DFT results

1. trigonal ordered HgS₀.₅Se₀.₅ (P3m1): PET-OMAD-S (machine-learned potential) shear modulus (Hill average) 13.46 GPa, Young's modulus (Hill average) 37.26 GPa, elastic constant C11 71.41 GPa, elastic constant C12 47.19 GPa, elastic constant C13 39.49 GPa, elastic constant C33 86.04 GPa
2. NiAs-type MoN (P6₃/mmc): MACE-MPA-0 (machine-learned potential) shear modulus (Hill average) 60.21 GPa, Young's modulus (Hill average) 171.1 GPa, elastic constant C11 470.8 GPa, elastic constant C12 355.4 GPa, elastic constant C13 282.4 GPa, elastic constant C33 458.6 GPa; vs measured: MoN (P63mc): shear modulus = 190 GPa (ultrasonic sound velocities)
3. tetragonal ordered CdGa₁.₅Al₁.₅ (P4̄m2): PET-MAD-S 1.6 (machine-learned potential) shear modulus (Hill average) 12.83 GPa, Young's modulus (Hill average) 36.19 GPa, elastic constant C11 94.76 GPa, elastic constant C12 52.28 GPa, elastic constant C13 53.76 GPa, elastic constant C33 96.28 GPa
4. rhombohedral ZnSiO₃ (R32): SevenNet-0 (machine-learned potential) shear modulus (Hill average) 67.46 GPa, Young's modulus (Hill average) 181.3 GPa, elastic constant C11 306.1 GPa, elastic constant C12 202.3 GPa, elastic constant C13 92.10 GPa, elastic constant C33 355.9 GPa
5. Sc5AlN6 (P31m): SevenNet-l3i5 (machine-learned potential) shear modulus (Hill average) 57.58 GPa, Young's modulus (Hill average) 152.1 GPa, elastic constant C11 197.8 GPa, elastic constant C12 145.3 GPa, elastic constant C13 97.07 GPa, elastic constant C33 204.1 GPa
6. PbS (Fm-3m), on the lattice of PbSe: vdW-DF-cx shear modulus (Hill average) 27.19 GPa, Young's modulus (Hill average) 65.68 GPa, elastic constant C11 91.89 GPa, elastic constant C12 10.23 GPa, elastic constant C44 20.60 GPa; vs measured: unstrained PbS (Fm-3m): shear modulus = 34.3 GPa (isotropic-solid value), C12 = 29.8 GPa (300 K); unstrained PbS (cubic, Fm-3m): Young's modulus = 84 GPa (polycrystal, 293 K); unstrained PbS (galena, Fm-3m): C11 = 127 GPa (single crystal, 298 K), C44 = 25 GPa (single crystal, 298 K)
7. wurtzite Si₀.₅Ge₀.₅ (P6₃mc): DFT (PBEsol) shear modulus (Hill average) 57.01 GPa, Young's modulus (Hill average) 138.7 GPa, energy relative to the Imm2 structure 17.56 meV/atom, Poisson's ratio (Hill average) 0.216, Vickers hardness (empirical estimate) 8.609 GPa
8. Cd3SeTe2 (P3m1): DFT (PBE) shear modulus (Hill average) 13.73 GPa, Young's modulus (Hill average) 36.72 GPa, elastic constant C11 59.37 GPa, elastic constant C12 28.05 GPa, elastic constant C13 24.94 GPa
9. 4H-Si: GFN1-xTB (tight binding) shear modulus (Hill average) 45.38 GPa, Young's modulus (Hill average) 115.2 GPa, elastic constant C11 150.0 GPa, elastic constant C12 56.09 GPa, elastic constant C13 43.13 GPa, elastic constant C33 166.1 GPa; vs measured: Si (Fd-3m): shear modulus = 64 GPa (300 K), Young's modulus = 170 GPa
10. tetragonal ordered Ge₀.₇₅Si₀.₂₅ (P4̄m2): DFT (PBEsol) shear modulus (Hill average) 53.36 GPa, Young's modulus (Hill average) 129.2 GPa, elastic constant C11 153.4 GPa, elastic constant C12 21.70 GPa, elastic constant C13 48.17 GPa
11. cubic NiCo₂Te₄ (Fd3̄m): PET-OMat-S (machine-learned potential) shear modulus (Hill average) 31.09 GPa, Young's modulus (Hill average) 83.26 GPa, elastic constant C11 135.8 GPa, elastic constant C12 61.22 GPa, elastic constant C44 27.54 GPa, Poisson's ratio (Hill average) 0.339
12. rock-salt CdS: DFT (PBE) shear modulus (Hill average) 33.75 GPa, Young's modulus (Hill average) 87.60 GPa, elastic constant C11 119.1 GPa, elastic constant C12 48.68 GPa, elastic constant C44 32.82 GPa; vs measured: CdS (P63mc): shear modulus = 15 GPa; CdS (hexagonal, P63mc): Young's modulus = 42 GPa (polycrystal, 293 K)
13. rhombohedral In₂GaAl₂N₅ (R3m): PET-MAD-S 1.6 (machine-learned potential) shear modulus (Hill average) 83.68 GPa, Young's modulus (Hill average) 216.0 GPa, elastic constant C11 302.5 GPa, elastic constant C12 108.3 GPa, elastic constant C13 89.08 GPa, elastic constant C33 374.8 GPa
14. In3P2Sb (P3m1): PBE+D4 shear modulus (Hill average) 24.34 GPa, Young's modulus (Hill average) 63.50 GPa, elastic constant C11 90.87 GPa, elastic constant C12 38.12 GPa, elastic constant C13 31.69 GPa, elastic constant C33 102.0 GPa
15. MnNiC2O6 (R-3): PET-OMat-S (machine-learned potential) shear modulus (Hill average) 53.33 GPa, Young's modulus (Hill average) 137.7 GPa, elastic constant C11 226.8 GPa, elastic constant C12 80.48 GPa, elastic constant C13 69.38 GPa, elastic constant C33 131.7 GPa
16. orthorhombic Li₂CrO₄ (Cmcm): PET-OMAD-S (machine-learned potential) shear modulus (Hill average) 24.86 GPa, Young's modulus (Hill average) 64.63 GPa, Poisson's ratio (Hill average) 0.300, longitudinal speed of sound in a polycrystal 5.479 km/s, transverse speed of sound in a polycrystal 2.929 km/s, elastic Debye temperature 442.9 K
17. Zr3Si3N8 (R3): MACE-MPA-0 (machine-learned potential) shear modulus (Hill average) 65.49 GPa, Young's modulus (Hill average) 167.9 GPa, elastic constant C11 216.1 GPa, elastic constant C12 79.88 GPa, elastic constant C13 76.07 GPa, elastic constant C33 260.7 GPa
18. orthorhombic Fe₃Co₄Pt₅ (Pmmm): MACE-MPA-0 (machine-learned potential) shear modulus (Hill average) 97.96 GPa, Young's modulus (Hill average) 255.0 GPa, Poisson's ratio (Hill average) 0.301, longitudinal speed of sound in a polycrystal 4.928 km/s, transverse speed of sound in a polycrystal 2.627 km/s, elastic Debye temperature 367.5 K
19. rhombohedral ordered In₀.₅Ga₀.₅Se (R3m): PET-MAD-S 1.6+D3(BJ) (machine-learned potential) shear modulus (Hill average) 17.92 GPa, Young's modulus (Hill average) 45.07 GPa, elastic constant C11 81.61 GPa, elastic constant C12 23.61 GPa, elastic constant C13 12.68 GPa, elastic constant C33 39.02 GPa
20. trigonal AlGa₂N₃ (P3m1): PET-OMat-S (machine-learned potential) shear modulus (Hill average) 115.0 GPa, Young's modulus (Hill average) 282.9 GPa, elastic constant C11 342.3 GPa, elastic constant C12 105.4 GPa, elastic constant C13 79.50 GPa, elastic constant C33 360.5 GPa
21. tetragonal Al₃As₂Sb (I4̄m2): r2SCAN meta-GGA shear modulus (Hill average) 40.08 GPa, Young's modulus (Hill average) 100.7 GPa, elastic constant C11 129.6 GPa, elastic constant C12 25.81 GPa, elastic constant C13 50.57 GPa
22. orthorhombic In₂Ga₂N₃As (Pmm2): GFN1-xTB (tight binding) shear modulus (Hill average) 28.79 GPa, Young's modulus (Hill average) 76.82 GPa
23. SrCaRu2O6 (Amm2): MACE-MPA-0 (machine-learned potential) shear modulus (Hill average) 67.12 GPa, Young's modulus (Hill average) 175.3 GPa
24. cubic Cd₄SnSiO₈ (F4̄3m): SevenNet-l3i5 (machine-learned potential) shear modulus (Hill average) 32.48 GPa, Young's modulus (Hill average) 90.05 GPa, elastic constant C11 167.6 GPa, elastic constant C12 113.9 GPa, elastic constant C44 36.89 GPa, Poisson's ratio (Hill average) 0.386